TaTi5N6 (C2/m, No. 12), dilute Ge solute by DFT-r2SCAN -> solution energy of Ge on the N site 4.64 eV, E_sol(Ge_N) at the solubility limit 4.92 eV, volume change per Ge atom substituting for N 13.9 Å^3
Hg5PdCa (P4/mmm, No. 123), (112) face by DFT-r2SCAN -> work function Φ 3.8 eV
tricalcium aluminate (Ca3Al2O6) (R3, No. 146) by r2SCAN+rVV10 -> magnetic moment 0.0 μB/atom
CdAg4Ge2S7 (Cc, No. 9), interstitial copper (Cu_i) by the study of a defect (r2SCAN, against HSE06's band edges) -> defect formation energy at mid-gap under the most favorable growth conditions 0.71 eV, interstitial E_f at E_F = E_g/2 (elemental chemical potential) 0.36 eV
CaSb2Se2F4 (I4/mmm, No. 139) by DFT-HSE06 -> theoretical band gap E_g 1.7 eV
CdGeO3 (C2/c) by DFT-r2SCAN -> particle elongation (Gibbs–Wulff construction) 1.24, flatness of the crystal's equilibrium form 1.21, Wulff area fraction of the main facet family 46 %, average surface energy of the equilibrium crystal shape 0.83 J m⁻², formation energy of a 5-nanometer particle -1.549 eV atom⁻¹, equilibrium morphology sphericity 0.885
Heusler Fe2MnAl (Fm-3m) by revTPSS -> E_f -0.2 eV atom⁻¹
PtNiSi2 (P21/m, No. 11), interstitial hydrogen (H_i) by DFT-r2SCAN -> E_bind (single H interstitial) -0.94 eV, ΔV_rel(H_i) 4.3 Å^3, M_tot(host cell + one H atom) − M_tot(host cell) 0.00 μB
Ag5SiO4 (Pnnm) by DFT-r2SCAN -> V/N 14 Å³/atom
Pb2AlHf5 (I4/mcm, No. 140) by DFT-r2SCAN -> elastic shear modulus 55 GPa, modulus of elasticity 143 GPa
orthorhombic silver aluminum oxide by r2SCANh -> V/N 13 Å³/atom [experimental value: volume = 12.73 Å³/atom (diffraction)]
Ba3ZnO4 (R-3c) by an optimally tuned hybrid with spin-orbit coupling -> theoretical band gap E_g 4.1 eV
Zn2TeSe (P-4m2, No. 115) by r2SCAN+rVV10 -> relative area of the {001} form in the equilibrium morphology 0.0 %
TaRu7 (P-6m2), interstitial O by BEEF-vdW -> E_bind (single O interstitial) -0.04 eV, ΔV_rel(O_i) 11.4 Å^3, M_tot(host cell + one O atom) − M_tot(host cell) 0.00 μB
LaCa2Ge4 (Immm, No. 71), (110) face by DFT-r2SCAN -> work function Φ 3.4 eV
Cu2ZnGeTe2Se2 (C2) by DFT-HSE06 -> E_f -0.4 eV atom⁻¹
Ga2Sr3O6 (I4/mmm, No. 139) by PBE0 -> V/N 14 Å³/atom
AuSc4S2 (Cmcm, No. 63) by DFT-r2SCAN -> E_f -1.5 eV atom⁻¹
Bi7Ni8CrY8 (F-43m, No. 216), (111) face by DFT-r2SCAN -> surface formation energy 1.3 J m⁻²
ZrFeSbO6 (P312, No. 149) by DFT-HSE06 -> E_f -2.2 eV atom⁻¹
InZr2Sc (I4/mmm, No. 139) by r2SCAN+rVV10 -> magnetic moment 0.0 μB/atom
Nb3Au (Pm-3n), (321) surface by r2SCAN+rVV10 -> surface formation energy 2.7 J m⁻²
Pb2InSb (I-42d, No. 122) by r2SCAN+rVV10 -> elastic shear modulus 11 GPa, modulus of elasticity 30 GPa
Bi2Ir2O7 (Fd-3m), (110) surface by r2SCAN+rVV10 -> surface formation energy 1.6 J m⁻²